Pt2Cu3Al3 in P-6m2; GGA-PBE; E_f -0.47 eV/atom
In3Li in P63/mmc; r2SCAN meta-GGA; V/N 23.2 Å^3/atom
N2NbV in Pmma, +1% biaxial strain in the (010) plane; GGA-PBE; computed electronic band gap 0.00 eV
BiSb2Se3 in P3m1, on the lattice of BiSb2Te3; PBE+D3(BJ); average nearest-neighbor distance 2.930 Å; average Se-site bond length (first coordination sphere) 3.074 Å
zincblende TeZn; SCAN; V/N 28.2 Å^3/atom [experiment: volume 28.22 Å³/atom (diffraction)]
cadmium dolomite (C2CdMgO6); WC (remark: doubtful); orientationally averaged effective hole mass (harmonic average) 2.721 m_0
AlB2P3 in P3m1, -0.5% uniaxial strain along [0001]; GGA-PBE (remark: doubtful: the gap is so narrow that the bands may be inverted); orientationally averaged effective hole mass (harmonic average) 0.363 m_0
HgMnTe2 in P-4m2; GGA-PBEsol (remark: not the ground state); magnetic moment per atom 1.24 μB per atom
Ga2AsBr in R3m, +1% biaxial strain in the (0001) plane, other dimensions held; DFT-LDA; lowest optical phonon frequency at Γ (imaginary shown as negative) 36.57 cm^-1
Ge4SSe2Te in Pm; MS2 (remark: doubtful); electron band mass 0.36 m_0
GeIn2O7Si in Cm, -1% uniaxial strain along [010]; GGA-PBEsol; strain energy 0.399 meV/atom; uniaxial normal stress (compression negative) -1.046 GPa
Cd3ZnSe4 in Pm; PET-OMAD-S+D3(BJ) (machine-learned potential); total energy with respect to the P21-ordered phase 6.276 meV/atom
CoCs2F6Na in Fm-3m; TPSS; density of states N(E) averaged over approximately E_F ± 0.2 eV 0.757 states/eV per atom; spin polarization near E_F -100 %; highest spin moment of any atom 3.102 Bohr magnetons
Cu3Sn in Pmmn, at 6 GPa; GGA-PBE; density of states N(E) averaged over approximately E_F ± 0.2 eV 0.266 states/eV per atom
Co3Ge2SiTi3 in P-62m; GGA-PBE; lattice parameter along the a axis 6.164 Å; length of lattice vector c 3.691 Å; theoretical density 6.749 g/cc; average nearest-neighbor distance 2.450 Å; d_min(Ti–first shell) 2.607 Å; longest Ti–neighbour distance in the first coordination sphere 3.189 Å
Ge4S2SeTe in I-4m2, at 2 GPa; r2SCAN meta-GGA; computed electronic band gap 0.00 eV